{"compound": "Ni9Au2O13", "space_group": "Cm", "method": "DFT (r2SCAN)", "remark": "the magnetic order is undecided", "highest magnetic moment on any atom [μ_B]": 1.56, "magnetisation μ0M [T]": 0.04, "spin polarization ratio at the Fermi energy (absolute value) [%]": 33, "min(E_non-FM) − EFM [meV per magnetic atom]": -53}
{"compound": "ordered Zr0.5Ti0.5O2", "space_group": "C2/c", "method": "DFT (r2SCAN)", "modulus of rigidity (G) [GPa]": 94, "Young's modulus of elasticity [GPa]": 247, "expt.": "Zr0.5Ti0.5O2 (alloy, Pbcn): Young's modulus = 161 GPa (impulse excitation on ceramics of several porosities)"}
{"compound": "(112)-oriented Bi5CuMo4O20 surface", "space_group": "C2/c", "system": "on: cation", "method": "DFT (r2SCAN)", "NH3 adsorption energy (ΔE_ads) at a cationic metal or metalloid center [eV]": -1.45}
{"compound": "L12 Co3Pt", "method": "DFT (r2SCAN)", "modulus of rigidity (G) [GPa]": 100, "Young's modulus of elasticity [GPa]": 259}